Calculated properties

Compound  Space group  Case  Theory  Atomic volume [Å^3/atom]  measured
Y3Zn  Pm-3m  -  r2SCAN  27  -
Li6MnSb3  I-4m2  -  PBE  20  -
CoGeO3  Cmmm  -  r²SCAN+U  10  CoGeO3 (C2/c): volume 11.11 Å³/atom (diffraction)
Li2SrBe(PO4)2  P-1  spin-unpolarized  r2SCAN  10  -
Li2BaP2O7  Cmm2  -  r2SCAN  12  Li2BaP2O7 (C2/c): volume 12.45 Å³/atom (diffraction)
Na5Sc3Mo2O10  C2/m  -  r2SCAN  11  -
CaYCdIn  F-43m  -  r2SCAN  27  -
Mn2CrF6  P42/mnm  -  r²SCAN+U  13  -
ScCoNiH6  P-6m2  -  r2SCAN  7  -
Ba2OsH6  Fm-3m  -  PBE  15  -
Mg2CrPSe  P4/nmm  -  r²SCAN+rVV10  18  -
Tl8V2O9  R-3m  -  r2SCAN  23  -
Cr2SiB2  Cmmm  -  r2SCAN  9  -
TlGaF4  I4/mcm  -  r²SCAN+rVV10  14  -
B2H5Cl  P21  -  r²SCAN+rVV10  12  -
Fe7RhN  P4/mmm  -  r2SCAN  12  -